Simulation summary

* Rb2CrCl4 in Cmce: DFT-PBE theoretical density 2.87 g cm⁻³, energy relative to competing phases 27 meV atom⁻¹, cohesion energy 3.22 eV atom⁻¹; vs measured: Rb2CrCl4 (phase not stated): density = 2.91 g/cm³
* Sc2HfWOs2 in P4/mmm: DFT-r2SCAN formation energy -0.20 eV atom⁻¹
* RbYbSe2 in R-3m: r²SCAN+rVV10 largest atomic magnetic moment 0.68 μB, magnetisation μ0M 0.00 T, absolute value of the spin polarization at EF 0.0 %, energy gain of the FM state over the most stable alternative spin configuration -3 meV per magnetic atom
* LiCo2AsO6 in C2/m: DFT-r2SCAN formation energy -1.52 eV atom⁻¹
* high-temperature LaIr2Si2: DFT-PBE atomic volume 17.8 Å³/atom; vs measured: LaIr2Si2 (I4/mmm): volume = 17.18 Å³/atom (diffraction)
* filled β-cristobalite-type CsTaN2: DFT-PBE theoretical density 6.34 g cm⁻³, cohesion energy 5.76 eV atom⁻¹
* chalcopyrite BeGeAs2: r²SCANh theoretical electronic band gap 1.38 eV
* beta-GaO(OH): DFT-r2SCAN theoretical density 5.41 g cm⁻³, energy relative to competing phases 14 meV atom⁻¹, cohesion energy 4.42 eV atom⁻¹; vs measured: GaO(OH) (orthorhombic, Pnma): density = 5.2 g/cm³
* Ba2BiTe in P63/mmc: r²SCAN+rVV10 formation energy -1.54 eV atom⁻¹
* Cs2PbMnF6 in Fm-3m: r²SCAN+U largest atomic magnetic moment 4.26 μB, magnetisation μ0M 0.00 T, energy gain of the FM state over the most stable alternative spin configuration -1 meV per magnetic atom
* Zr2NiAs in P21/m: DFT-r2SCAN theoretical density 7.44 g cm⁻³, cohesion energy 5.66 eV atom⁻¹, total DOS at the Fermi energy 0.62 per eV per atom
* SrCrF4 in I4/mcm, double counting: following, kelvin: 600: PBEsol+DMFT at 600 K DMFT average long-lived local moment per Cr atom 3.9 μB
* LuCo5 in F-43m: DFT-r2SCAN formation energy -0.04 eV atom⁻¹
* TlPbAcSe6 in I4cm: DFT-r2SCAN theoretical density 6.92 g cm⁻³, cohesion energy 3.49 eV atom⁻¹
* Ru2SiP in Pmc21: DFT-r2SCAN atomic volume 13.3 Å³/atom
* Ag3O in P-31m: DFT-PBE formation energy -0.04 eV atom⁻¹
* ZnGe2P2 in P1: DFT-r2SCAN theoretical density 4.42 g cm⁻³, energy relative to competing phases 22 meV atom⁻¹, cohesion energy 3.41 eV atom⁻¹
* CsKCa2F6 in R32: r²SCAN0 formation energy -3.78 eV atom⁻¹
* Hg2Mo2O7 in P-1: r²SCANh net magnetization 0.00 μ_B/atom
* DyNi4B in P6/mmm: DFT-PBE shear modulus μ 78 GPa, Young's modulus (Y) 201 GPa
* ZnFeCrO4 in Imma: r²SCAN+U E_AFM − EFM at the same geometry -39.4 meV per magnetic atom, Δ(E_↑↓ − E_↑↑) per 1% increase in cell volume 1.74 meV per magnetic atom, relative volume excess of the ferromagnetic state over the antiparallel spin state 0.39 %, ratio of local moment magnitudes in the ferromagnetic state to those in the antiferromagnetic state 1.01, relative decrease in the AFM stabilization energy for a 1% volume expansion 4.4 %, stabilisation energy of antiparallel over parallel spin order on the same fixed structure 39 meV per magnetic atom
* Ba5As2Te2 in C2/m: DFT-r2SCAN atomic volume 47.2 Å³/atom
* YScO3 in R-3: DFT-PBE atomic volume 13.3 Å³/atom
* CsW2Cl7 in P42/mmc: r²SCAN+U+rVV10 theoretical density 4.87 g cm⁻³, energy relative to competing phases 66 meV atom⁻¹